## ZnBeO2 [I-42d]
r²SCAN results
relative energy of the α-NaFeO2-type form: 406 meV per atom

## C14 WBe2 (20-21) [P63/mmc]
r²SCAN results
surface energy: 3.49 J/m2

## LiV(PO4)F [P-1]
r²SCAN+U+rVV10 results
shear modulus: 54 GPa
Young's modulus: 136 GPa

## BiInS3 [P21/m]
HSE06 results
computed least direct gap: 1.81 eV
computed band gap with spin-orbit coupling: 1.09 eV
observed: BiInS3 (Pnma): band gap 1.3 eV (film, 500 nm, optical absorption)

## E-phase TiNiSi (201), no spin
r²SCAN results
surface energy: 2.62 J/m2

## LuThSe2 [R-3m]
r²SCAN results
energy of formation: -1.76 eV/atom

## Fe2CoAl [Immm]
r²SCAN results
lead of parallel spins with both orders on one structure: 110.4 meV per magnetic atom
change of the lead of parallel spins for each 1% more volume: -1.48 meV per magnetic atom
size of the moments with parallel spins over that in the opposed order: 0.98
excess volume of parallel spins over the opposed order: -0.92 %

## Ra8Y4CuMo3O24 [I4/mmm]
r²SCAN+U+rVV10 results
computed band gap: 0.83 eV

## Pd4AuBi [C2/m]
r²SCAN results
bulk modulus: 149 GPa

## PbSc2O2 [I4/mmm]
r²SCAN results
energy of formation: -2.68 eV/atom

## Mg14AlBi [P-6m2]
r²SCAN results
bulk modulus: 42 GPa

## CoNiPt2 [P4/mmm]
r²SCAN results
computed band gap: 0.00 eV

## CsGd2CuTe4 [C2/m]
HSE06 results
computed least direct gap: 1.07 eV

## Cu3Ga3Te4Se2 [C2]
HSE06, with r²SCAN's spin-orbit correction results
computed band gap in the cell: 1.18 eV

## Fe6Zn (11-20) [R-3m]
r²SCAN results
surface energy: 2.25 J/m2

## Fe3GaAl2 (110) [Pmmm]
r²SCAN results
work function: 4.48 eV